Task: estimate the PET-OMat-S (machine-learned potential) result for SnO2 (space group C2221, #20).
Answer: atomic volume 23.3 A^3/atom
In the lab, SnO2 (P42/mnm) shows a volume of 11.92 Å³/atom (diffraction).

Q: What does r²SCAN give for PbP (space group P4/mmm, #123) (remark: doubtful)?
A: The Fermi-surface average of v_F is 11.22 10⁵ m/s.

Q: What does SevenNet-l3i5 (machine-learned potential) give for Cu2GaN2I (space group I-4m2, #119)?
A: The lowest Γ-point phonon frequency excluding acoustic modes (imaginary reported as negative) is 73.90 cm^-1.

Q: What does r²SCAN+D3(BJ) give for ordered Sb2S1.5Te1.5 (space group C2/m, #12) (-2% (001) biaxial strain)?
A: The total energy per atom referenced to zero strain is 4.731 meV/atom and the average of the two in-plane principal stresses (tension taken as positive) is -1.339 GPa.